{"compound": "TaMn4Ru", "space_group": "F-43m", "system": "+2% (111) biaxial strain", "method": "HISS", "DOS within ~0.2 eV of EF [states/eV per atom]": 0.500, "strain-induced change in total energy [meV/atom]": 15.12, "average in-plane normal stress (+ tensile, − compressive) [GPa]": 9.656}
{"compound": "wurtzite AlAs", "space_group": "P63mc", "experiment": "AlAs (zinc blende, F-43m): highest zone-centre phonon = 363 cm⁻¹ (Raman)", "method": "PET-OMAD-S (machine-learned potential)", "remark": "without LO-TO splitting", "highest Γ-point phonon frequency [cm⁻¹]": 355}
{"compound": "BaCdCu2Zn", "space_group": "I-4m2", "system": "at the lattice parameters of BaCdAu2Zn", "method": "HSE", "theoretical E_gap [eV]": 0.00}
{"compound": "CrCu5", "space_group": "P4/mmm", "method": "DFT-LDA", "remark": "not the ground state; doubtful", "DOS within ~0.2 eV of EF [states/eV per atom]": 0.502}
{"compound": "HfNbN2", "space_group": "P63/mmc", "system": "at the lattice parameters of HfZrN2", "method": "GGA-PBEsol", "average nearest-neighbor distance [Å]": 2.261, "average distance from the Nb site to its 6 nearest neighbors [Å]": 2.274}
{"compound": "NaPN2", "space_group": "I-42d", "system": "at the lattice parameters of CuPN2", "method": "r²SCAN", "remark": "without LO-TO splitting", "highest Γ-point phonon frequency [cm⁻¹]": 1218}
{"compound": "AgBTe2", "space_group": "I-42d", "method": "GGA-PBEsol", "V/N [Å³ per atom]": 23.5}
{"compound": "Nb3Ru4Cu", "space_group": "I4/mmm", "system": "-3.6% biaxial strain in the (001) plane, other dimensions held", "method": "GGA-PBEsol", "softest optical mode frequency at q = 0 (negative if unstable) [cm⁻¹]": 110.4}
{"compound": "Cu6AuAl", "space_group": "P-6m2", "method": "r²SCAN", "phonon-limited basal-plane resistivity at 300 K [μΩ-cm]": 5.521, "phonon-limited resistivity along the c axis at 300 K [μΩ-cm]": 3.918, "λ": 0.199, "mean free path le of conduction electrons at 300 K [nm]": 22.32}
{"compound": "Zr3Au", "space_group": "P4/mmm", "system": "on the lattice of Nb3Au", "method": "r²SCAN", "average nearest-neighbor distance [Å]": 2.844, "average distance from the Zr site to its 14 nearest neighbors [Å]": 3.047}
{"compound": "CdGa4Bi4Se", "space_group": "R3m", "method": "HISS", "theoretical E_gap [eV]": 0.00}
{"compound": "Rh4Ni", "space_group": "I4/m", "system": "under an applied pressure of 10 GPa", "method": "r²SCAN", "a-axis length [Å]": 5.860, "lattice parameter c [Å]": 3.698, "crystal density [g/cc]": 12.30, "average nearest-neighbor distance [Å]": 2.601, "shortest Ni–X distance (X in the first shell) [Å]": 2.611, "largest Ni–ligand distance in the first coordination shell [Å]": 2.617}